Calculations on CuRb5Se3 (P-62m) (+2% biaxial strain in the (11-20) plane) with DFT (PBEsol) yield a mean electron effective mass of 0.21 m_e.
Calculations on ZnInAlO4 (Imma) with LAK yield a calculated band gap of 3.05 eV.
With PET-OMat-S (machine-learned potential), we obtain for Ca3NiReSe7 (I4mm) a lowest optical phonon at the zone centre (negative if imaginary) of -75.02 cm⁻¹.
Calculations on hcp Au (P63/mmc) with LDA+SOC yield a mean Fermi velocity of 11.66 10⁵ m/s.
Calculations on HZO (P-4m2) with PET-OMAD-S (machine-learned potential) (remark: without LO-TO splitting) yield a highest zone-center phonon frequency of 638 cm-1.
Calculations on BaLiTeF (P4/nmm) (-0.8% biaxial strain in the (110) plane) with DFT (PBE) yield a calculated smallest direct gap of 2.626 eV.
With DFT (PBEsol), we obtain for Al3B2N5 (R3m) a density of 3.306 g/cm³, a mean distance to the nearest neighbour of 1.689 Å, a lattice constant a of 2.903 Å, a lattice constant c of 35.62 Å and a mean distance from the B site to its 4 nearest neighbours of 1.697 Å.
With DFT (PBE), we obtain for B4C2Fe3Pr2 (C2/c) a formation energy of -0.10 eV/atom.
Calculations on a sheet of Sb3GaSe4Te2 (+0.5% biaxial strain in its plane) with DFT (PBEsol) (remark: doubtful: the k-points may have missed a band edge, or a crossing of bands) yield an ionization energy of 5.09 eV.
With HSE06 hybrid DFT, we obtain for HfSi3O8 (C2) a calculated smallest direct gap of 6.867 eV.
With MEAM (force field), we obtain for alpha-titanium (P6_3/mmc) (+1.5% uniaxial strain along [11-20]) an energy relative to the unstrained cell of 1.431 meV/atom and a uniaxial stress, positive in tension of 1.710 GPa.
With PET-OMat-S (machine-learned potential), we obtain for MoN2Zr (P4/mmm) a volume of 11.1 Å³/atom.
Calculations on BGaO2Se (Ima2) with DFT (PBEsol) yield a calculated band gap of 0.85 eV.
With DFT (PBEsol), we obtain for GaLi3 (Fm-3m) a bulk modulus of 29 GPa.
With PET-OMat-S (machine-learned potential), we obtain for BeCdP4Si2 (I-4) (remark: without LO-TO splitting) a highest zone-center phonon frequency of 517 cm-1.
With GFN1-xTB (tight binding), we obtain for PbSi5C6 (P3m1) an elastic constant C13 of 76.54 GPa, an elastic constant C33 of 405.4 GPa, an elastic constant C44 of 95.44 GPa, a Poisson's ratio (Hill average) of 0.237, a longitudinal speed of sound in a polycrystal of 8.435 km/s and a transverse speed of sound in a polycrystal of 4.951 km/s.
With LDA (VWN), we obtain for Cu3NaO2 (R-3m) a calculated band gap of 1.31 eV.
With rVV10, we obtain for Ge2Sb4SeTe7 (Cm) a volume of 32.1 Å³/atom.
With MACE-MPA-0 (machine-learned potential), we obtain for CrMoC2 (P4/mmm) a bulk modulus of 324 GPa.
With PET-OMat-S (machine-learned potential), we obtain for Co3Fe2Ni3 (P4mm) a volume of 11.0 Å³/atom.
With optB88-vdW, we obtain for C2HfSi (P3m1) a calculated smallest direct gap of 0.980 eV.
With DFT (PBE), we obtain for zirconium oxysulfide (I-4m2) (remark: doubtful: it includes the strain energy of another functional's geometry) a formation energy of -1.93 eV/atom.
With DFT (PBE), we obtain for MoS4Ti (P-6m2) (remark: doubtful: the average over energy may be far from the value at the Fermi level itself, and can even change the other way) a density of states within about 0.2 eV of the Fermi level of 0.200 states/eV per atom.
With GFN1-xTB (tight binding), we obtain for boron nitride (P-6m2) (+3% biaxial strain in the (0001) plane) a volume of 9.7 Å³/atom. When unstrained BN (F-43m) is measured, the volume is 5.91 Å³/atom (diffraction).
With MACE-MPA-0 (machine-learned potential), we obtain for CuInO6Ta2 (R32) (remark: without LO-TO splitting) a highest zone-center phonon frequency of 811 cm-1.
With DFT (PBEsol), we obtain for C11b Ni2Ta (at 10 GPa) a volume of 12.3 Å³/atom. In experiments on Ni2Ta (I4/mmm) at ambient pressure, the volume is 13.11 Å³/atom (diffraction).
With DFT (PBEsol), we obtain for NiPd2RuSi4 (Pm) a volume of 13.5 Å³/atom.
With PET-MAD-S 1.6 (machine-learned potential), we obtain for As3In6N2Sb (P3m1) a volume of 24.6 Å³/atom.
Calculations on HfNbTi2Si4 (Pmmm) (+1.6% biaxial strain in the (100) plane) with DFT-LDA yield a density of states within about 0.2 eV of the Fermi level of 0.589 states/eV per atom.
With MACE-MPA-0 (machine-learned potential), we obtain for zinc-blende GeSi a volume of 21.7 Å³/atom.
With DFT (PBE), we obtain for HfO6Pb2Ru (I4/m) a calculated band gap of 0.00 eV.
With PET-OMat-S (machine-learned potential), we obtain for AgI2Rb (P-3m1) a lowest optical phonon at the zone centre (negative if imaginary) of 29.20 cm⁻¹.